Calculated properties

orthorhombic Li5AgCu4 (space group Cmmm, orthorhombic), -1.5% axial strain in the [100] direction by mBEEF => DOS near EF (about ±0.2 eV) 0.297 states/eV per atom
tetragonal Cd2AsAt (space group I-42d, tetragonal) by PET-MAD-S 1.6+D3(BJ) (machine-learned potential) => formation energy per atom -0.36 eV/atom
Ti3NbPd8 (space group Immm) by r2SCAN => mass density 9.772 g/cm3, average distance from each atom to its closest neighbor 2.680 Å, lattice parameter along the a axis 4.654 Å, b 8.552 Å, c-axis length 9.290 Å, mean separation ⟨d⟩ between niobium and its 10 closest neighbors 2.743 Å
tetragonal Cu3SbSe4 (space group I-42m, tetragonal) by r2SCAN => formation energy per atom -0.23 eV/atom; vs measured: formation enthalpy -178.6 kJ/mol (powder, 298 K, EMF)
tetragonal Sn3Ge2Pb (space group I-4m2, tetragonal) by rev-vdW-DF2 => C33 53.33 GPa, C44 24.23 GPa, Poisson's ratio (Voigt–Reuss–Hill average) 0.272, longitudinal sound speed in the polycrystalline material 3.249 km/s, vt (polycrystal) 1.819 km/s, ΘD (elastic) 186.7 K
orthorhombic Mn6GaSn2Si3 (space group Cmmm, orthorhombic), at a pressure of 4 GPa by PBEsol => DOS near EF (about ±0.4 eV) 0.975 states/eV per atom, spin polarization near the Fermi level -36.57 %, largest local magnetic moment (spin contribution) 1.405 μ_B
tetragonal CaSeO4 (calcium selenate) (space group I-4, tetragonal) by r2SCAN (remark: doubtful) => hole conductivity effective mass (directional harmonic mean) 7.370 m_e
tetragonal La2MgZnN (space group P4/mmm, tetragonal) by HSE06 => formation energy per atom -0.61 eV/atom